{"compound": "Na2V2Br5Cl", "space_group": "#38", "method": "vdW-DF2", "remark": "not the ground state", "maximum local spin moment [Bohr magnetons]": 2.626}
{"compound": "YTi2N3 (yttrium titanium nitride)", "space_group": "#139", "method": "r2SCAN", "volume [Å^3/atom]": 11}
{"compound": "cubic CsK2Sb", "system": "-2% biaxial strain parallel to (001)", "experimental value": "CsK2Sb (cubic, AlCu2Mn type, Fm-3m): band gap 1.0 eV (p-type)", "method": "HSE06", "calculated lowest direct bandgap [eV]": 1.651}
{"compound": "Ga4CO4", "space_group": "#82", "method": "HISS", "remark": "doubtful", "hole conductivity effective mass (directional harmonic mean) [m_0]": 2.331}
{"compound": "Zn5GaSn intermetallic", "space_group": "#123", "method": "r2SCAN", "volume [Å^3/atom]": 18}
{"compound": "MoVS2Se2", "space_group": "P3m1", "system": "at 1 GPa", "method": "r2SCAN+D3(BJ)", "density of states within about 0.2 eV of the Fermi energy [states/eV per atom]": 0.144, "near-EF spin polarization [%]": -64.22, "maximum local spin moment [Bohr magnetons]": 0.972}
{"compound": "AuCd intermetallic", "space_group": "#62", "experimental value": "AuCd (Pm-3m): volume 18.30 Å³/atom (diffraction)", "method": "MACE-MPA-0 (machine-learned potential)", "volume [Å^3/atom]": 19}
{"compound": "Na2O (sodium oxide)", "space_group": "#136", "experimental value": "Na2O (Fm-3m): volume 14.25 Å³/atom (diffraction)", "method": "r2SCAN", "volume [Å^3/atom]": 16}
{"compound": "BaPdGe3 (barium palladium germanide)", "space_group": "#107", "method": "r2SCAN", "ab-plane electron-phonon resistivity at room temperature [μΩ cm]": 18.39, "phonon-induced electrical resistivity in the c direction at room temperature [μΩ cm]": 34.81, "λ": 0.472, "electron mean free path at room temperature [nm]": 7.928}
{"compound": "CoNiCu2 intermetallic", "space_group": "#119", "method": "MS-B86bl", "volume [Å^3/atom]": 11}
{"compound": "GaCuOS", "space_group": "R-3m", "method": "PBEsol", "frequency of the lowest Γ-point optical mode (negative values denote imaginary frequencies) [cm^-1]": -46.91}
{"compound": "MgY2Zn", "space_group": "P4/mmm", "method": "MACE-MPA-0 (machine-learned potential)", "E_form [eV per atom]": -0.2}
{"compound": "Mg2ZnCd3Se2Te4", "space_group": "C2", "method": "PBEsol", "hole conductivity effective mass (directional harmonic mean) [m_0]": 0.247, "VRH shear modulus G [GPa]": 15.20, "Young's modulus E in the Hill approximation [GPa]": 40.88, "max. Γ phonon freq. (computed cell) [cm^-1]": 269.3, "energy of mixing ΔE_mix (reference states: MgZn2SeTe2 and MgCd2SeTe2, both in space group Imm2) [meV atom⁻¹]": 1.245, "isotropic Poisson ratio (VRH)": 0.345}
{"compound": "Al4PBiSb2", "space_group": "#160", "method": "PBEsol", "E_form [eV per atom]": -0.1}
{"compound": "Sc4InAl intermetallic", "space_group": "#187", "system": "strained +1.5% in shear between [0001] and [1-100]", "method": "PET-MAD-S 1.6 (machine-learned potential)", "frequency of the lowest Γ-point optical mode (negative values denote imaginary frequencies) [cm^-1]": 76.35}
{"compound": "In2Al3Sb4As", "space_group": "#160", "method": "r2SCAN+rVV10", "E_form [eV per atom]": -0.2}